Computed values

KAg$_4$Hg$_3$F$_{12}$ (Im-3) by r2SCAN meta-GGA → J$_s$ 0.036 T, Fermi-level spin polarization -89 %
Sc6RhAg5 (Cmmm) by r2SCAN meta-GGA → hyperbolic bandwidth 0.00 eV, absorptive part ε$_2$ of the interband dielectric function averaged from 800 to 2500 nm 17
KSn$_2$ (P6$_3$/mmc) by r2SCAN meta-GGA → average partial charge on potassium by Bader partitioning 0.74 e, average partial charge on tin by Bader partitioning -0.37 e
TiCrRhAl (F-43m) by r2SCAN meta-GGA → reflectance at a wavelength of 450 nm 50 %, reflectance at a wavelength of 550 nm 54 %, reflectance at a wavelength of 633 nm 55 %, reflectance at a wavelength of 650 nm 55 %
La$_2$Sc$_2$Ga$_2$O (I4/mmm) by r2SCAN meta-GGA → average partial charge on lanthanum by Bader partitioning 1.32 e, average partial charge on scandium by Bader partitioning 1.49 e, average partial charge on gallium by Bader partitioning -2.06 e, average partial charge on oxygen by Bader partitioning -1.51 e
Mg$_5$In$_2$Al (I4/mmm) by r2SCAN meta-GGA → imaginary part of the interband dielectric function at 0.5 eV 111, imaginary part of the interband dielectric function at 0.75 eV 64, imaginary part of the interband dielectric function at 1 eV 33, imaginary part of the interband dielectric function at 1.25 eV 47, imaginary part of the interband dielectric function at 1.5 eV 46, imaginary part of the interband dielectric function at 2 eV 19
AgBiO$_3$ (silver bismuthate) (Cmmm) by r2SCAN meta-GGA → g(E$_F$) 0.22 per eV per atom
GdMn$_2$Ge$_2$ (I4/mmm) by r2SCAN meta-GGA → bulk modulus K 82 GPa
hcp indium (P6$_3$/mmc) by r2SCAN meta-GGA → nearest-neighbour In–In distance 3.33 Å
SrBi$_2$Ta$_2$O$_9$ (strontium bismuth tantalate) (Aea2) by r²SCAN shifted to the HSE06 gap → direct absorption onset at α = 1 μm⁻¹ 4.74 eV, theoretical offset of the absorption onset above the band gap 1.01 eV, direct absorption onset at α = 10 μm⁻¹ 5.16 eV, direct optical absorption coefficient α at λ = 589 nm 0.00 per μm, η$_{max}$ of an ideal 0.5 μm thick solar cell (direct transitions only) 0.0 %
Ba$_2$LaCu$_5$S$_6$ (C2/m) by r2SCAN meta-GGA → r2SCAN band gap without spin-orbit coupling 1.12 eV
CsDyMnCl$_6$ (P312) by r²SCAN+U+rVV10 → effective hole mass parallel to the ab plane 10 m0, hole effective mass along the c axis 17 m0
ordered CdSe$_{0.75}$S$_{0.25}$ (Pmn2$_1$) by r²SCAN+rVV10 shifted to the HSE06 gap → refractive index along the a axis at 589 nm 2.64, refractive index n$_b$ at 589 nm 2.64, refractive index at 589 nm for light polarized along c 2.68; vs experimental value: CdSe0.75S0.25 (alloy, P63mc): refractive index 2.38 (film, transmission)
BaAg$_2$PuCl$_8$ (P-1) by r²SCAN+rVV10 → V/N 27.6 Å3/atom
AgCu$_3$F$_9$ (P2$_1$/m) by r2SCAN meta-GGA → V/N 12.0 Å3/atom
LaSc$_2$Pd$_9$ (P4/mmm) by r2SCAN meta-GGA → real relative permittivity (n² − k²) at 633 nm 23, ε″(633 nm) 20